{"formula": "SnCuO2", "sg": "No. 99", "xc": "rVV10", "volume per atom [Å3/atom]": 16}
{"formula": "Sr2RuPbO6", "sg": "No. 87", "xc": "DFT (PBEsol)", "volume per atom [Å3/atom]": 14}
{"formula": "Co2Pd2Si3Ge", "sg": "No. 6", "xc": "PET-OMat-S (machine-learned potential)", "volume per atom [Å3/atom]": 14}
{"formula": "SiO2", "sg": "Pna21", "case": "+2.4% uniaxial strain along [010]", "xc": "non-SCC DFTB (tight binding)", "volume per atom [Å3/atom]": 14, "measured": "unstrained SiO2 (P3221): volume 12.54 Å³/atom (diffraction)"}
{"formula": "Ni4N", "sg": "No. 215", "case": "+2% (001) biaxial strain", "xc": "DFT (PBEsol)", "volume per atom [Å3/atom]": 10}
{"formula": "Li3PSeS3", "sg": "No. 38", "xc": "MACE-MPA-0+D3(BJ) (machine-learned potential)", "volume per atom [Å3/atom]": 19}
{"formula": "Y3TlZnP4", "sg": "No. 215", "case": "uniaxial strain ε = +0.8% along [111]", "xc": "DFT (PBE)", "volume per atom [Å3/atom]": 30}
{"formula": "Ge6SeTe5", "sg": "No. 8", "case": "+1% (001) biaxial strain", "xc": "SCAN", "volume per atom [Å3/atom]": 26}
{"formula": "Be4Se3S", "sg": "No. 215", "case": "-1% (111) biaxial strain", "xc": "DFT (PBE)", "volume per atom [Å3/atom]": 16}
{"formula": "LaAsO4", "sg": "No. 141", "case": "at 4 GPa", "xc": "PBE+D3(BJ)", "volume per atom [Å3/atom]": 15}
{"formula": "Ta2Nb3N5", "sg": "No. 166", "xc": "DFT (PBEsol)", "volume per atom [Å3/atom]": 11}
{"formula": "cubic LaAlO3", "sg": "Pm-3m", "case": "-1.5% uniaxial strain along [110]", "xc": "PET-OMAD-S (machine-learned potential)", "volume per atom [Å3/atom]": 11, "measured": "unstrained LaAlO3 (Pm-3m): volume 11.08 Å³/atom (diffraction)"}
{"formula": "Ca2OF2", "sg": "No. 65", "case": "at 4.5 GPa", "xc": "DFT (PBEsol)", "volume per atom [Å3/atom]": 13}
{"formula": "AgO", "sg": "No. 131", "xc": "RPBE", "volume per atom [Å3/atom]": 16, "measured": "AgO (C2/c): volume 13.33 Å³/atom (diffraction)"}
{"formula": "ZrS2", "sg": "No. 141", "xc": "r2SCAN meta-GGA", "volume per atom [Å3/atom]": 24}
{"formula": "Al2S3", "sg": "No. 9", "xc": "DFT (PBEsol)", "volume per atom [Å3/atom]": 21}